With r2SCAN+D4, we obtain for POBr3 [Pnma, No. 62] a volume of 28.1 Å³ per atom. As measured, it has a volume of 29.13 Å³/atom (diffraction).
Calculations on MoMn2O4 [C2/c, No. 15] with r2SCAN+U+rVV10 yield a volume of 12.1 Å³ per atom.
With r2SCAN+U, we obtain for RuNiSbO6 [P-421m, No. 113] a volume of 10.8 Å³ per atom.
Calculations on Be2BO3HF2 [C2, No. 5] with HSE06 hybrid DFT yield a volume of 10.7 Å³ per atom.
With r2SCAN meta-GGA, we obtain for ReLa4I5 [C2/m, No. 12] a volume of 40.5 Å³ per atom.
Calculations on RhCeCaAs2 [P63mc, No. 186] with r2SCAN meta-GGA yield a volume of 22.8 Å³ per atom.
Calculations on Pb2Li6O5 [C2/m, No. 12] with r2SCAN meta-GGA yield a volume of 12.6 Å³ per atom.
Calculations on InMgLa6C2 [Fm-3m, No. 225] with r2SCAN+rVV10 yield a volume of 29.0 Å³ per atom.